DFT results

Formula & Symmetry & Theory & Remark & Result & lab value \\
\hline
Pt4CuSb3 & P1, #1 & r2SCAN+rVV10 & - & net spin moment 0.00 μB/atom & - \\
cesium cyanide & R3m, #160 & r2SCAN & - & average volume per atom 25.4 Å^3/atom & - \\
SnPO3Cl3 & P-1 & r2SCAN & - & D_calc 2.46 g/cm^3; decomposition energy ΔE_d (compound minus competing phases) 10 meV/atom; E_coh 4.07 eV per atom & - \\
NiCoScF7 & P2_1/c, #14 & r2SCAN+U & - & average volume per atom 12.7 Å^3/atom & - \\
V2MoO7 & P-1, #2 & r2SCAN+U+rVV10 & - & enthalpy of formation -2.21 eV per atom & - \\
orthorhombic SRO & - & r2SCAN & - & net spin moment 0.40 μB/atom & saturation moment per atom 0.28 μB (orthorhombic distorted perovskite (GdFeO3 type), high-field magnetization) \\
Ca3Ag4Si3 & C2/m, #12 & r2SCAN & - & enthalpy of formation -0.39 eV per atom & - \\
MnFeB & Ima2, #46 & r2SCAN & not an altermagnet & current spin polarization along the optimal direction 0.00 %; maximum altermagnetic spin splitting 0.00 eV; average altermagnetic spin splitting 0.000 eV & - \\
Ti2Ta2N3 & R-3m, #166 & r2SCAN & - & enthalpy of formation -1.51 eV per atom & - \\
CaCo3C & Pm-3m, #221 & r2SCAN & - & enthalpy of formation 0.22 eV per atom & - \\
Cs2Mn4BeP4 & P-4m2 & HSE06 & - & calculated VBM–CBM gap 0.00 eV & - \\
KBa4B3N6 & Im-3m, #229 & r2SCAN & - & average volume per atom 18.6 Å^3/atom & - \\